DFT results

| Compound | Symmetry | Case | Functional | Remark | Result | expt. |
|---|---|---|---|---|---|---|
| aluminium arsenide | P4₂/mnm | - | HSE06 | - | computed lowest direct band-gap energy E_dir 2.306 eV | AlAs (F-43m): smallest direct gap 3.02 eV (300 K) |
| Zn₈SeTe₇ | P3m1 | ε_biax = -1% in the (101̄0) plane | HSE06 | - | computed lowest direct band-gap energy E_dir 1.629 eV; E_strain 1.676 meV per atom; mean in-plane stress (negative in compression) -0.957 GPa | - |
| CaZn₄Se₄Te | Imm2 | - | evGW0@r2SCAN | - | computed lowest direct band-gap energy E_dir 2.366 eV | - |
| ReAlGe | P4/nmm | - | HSE06 | - | computed lowest direct band-gap energy E_dir 1.476 eV | - |
| MgCdZnO₃ | P3m1 | ε_biax = -1% in the (0001) plane | LDA (VWN) | - | computed lowest direct band-gap energy E_dir 0.531 eV | - |
| BaCa₂As₂ | P3̄m1 | constrained to the BaCa₂P₂ lattice | SCAN | - | computed lowest direct band-gap energy E_dir 1.747 eV | - |
| MgTiN2 | R-3m | +1% biaxial strain in the (0001) plane | revM06 | - | computed lowest direct band-gap energy E_dir 4.366 eV | - |
| Sr3SnSe4 | Cmmm | - | HSE06 | - | computed lowest direct band-gap energy E_dir 2.483 eV | - |
| SnSSe | I2₁2₁2₁ | constrained to the GeSSe lattice | HSE06 | - | computed lowest direct band-gap energy E_dir 2.394 eV | - |
| Al₅As₂Sb₃ | R3m | constrained to the Ga₅As₂Sb₃ lattice | HSE06 | - | computed lowest direct band-gap energy E_dir 1.132 eV | - |
| Ga7As3Sb4 | R3m | - | r2SCAN0+SOC | - | computed lowest direct band-gap energy E_dir 0.574 eV | - |
| Li₂H₄O₂BrI | Pmm2 | +1% [001] uniaxial strain | GW (G0W0@r2SCAN) | - | computed lowest direct band-gap energy E_dir 6.461 eV | - |
| MgZn₂S₂Te | P3m1 | - | HSE06 | - | computed lowest direct band-gap energy E_dir 1.497 eV | - |
| Cd₂MgS₃ | P6₃mc | - | r2SCANh | - | computed lowest direct band-gap energy E_dir 2.738 eV | - |
| Sr₂InTaO₆ | C2/m | constrained to the Sr₂GaTaO₆ lattice | OFR2 | - | computed lowest direct band-gap energy E_dir 4.685 eV | unstrained Sr2InTaO6 (P21/c): band gap 3.84 eV (powder, diffuse reflectance) |
| MgZn2PBr3 | Pm | - | DD-RSH-CAM | - | computed lowest direct band-gap energy E_dir 3.835 eV | - |
| Cu₃Al₃SeS₅ | P31m | - | B3LYP | - | computed lowest direct band-gap energy E_dir 1.093 eV | - |
| Ga6AlAs7 | R3m | - | r2SCAN+D4 | - | computed lowest direct band-gap energy E_dir 1.074 eV | - |
| CsKRb₂Li₄Te₄ | I4mm | - | DD-PBE0 | - | computed lowest direct band-gap energy E_dir 3.726 eV | - |
| B3 zinc monoxide | - | ε_biax = -0.8% in the (110) plane | GLLB-SC | - | computed lowest direct band-gap energy E_dir 2.169 eV | unstrained ZnO (zinc blende, F-43m): band gap 3.27 eV |
| Ca3GeO | Imma | +1.5% biaxial strain in the (001) plane | PBEsol | doubtful: the gap is so narrow that the bands may be crossed or inverted | computed lowest direct band-gap energy E_dir 0.016 eV | Ca3GeO (Imma): optical gap 0.8 eV (from a Tauc plot for a direct gap, at room temperature, by diffuse reflectance, on a pressed powder) |
| rhombohedral Bi2Te3 | R-3m | -3% uniaxial strain along [11-20] | RS-DDH | - | computed lowest direct band-gap energy E_dir 0.680 eV | unstrained Bi2Te3 (R-3m): smallest direct gap 0.18 eV |
| tellurium(IV) oxide | P2₁2₁2₁ | - | B1WC | - | computed lowest direct band-gap energy E_dir 4.398 eV | TeO2 (alpha-TeO2 (paratellurite), P41212): smallest direct gap 3.79 eV (powder, diffuse reflectance spectroscopy) |
| Mg₂Cd₄ZnS₇ | R3m | - | vdW-DF-C09 | - | computed lowest direct band-gap energy E_dir 1.554 eV | - |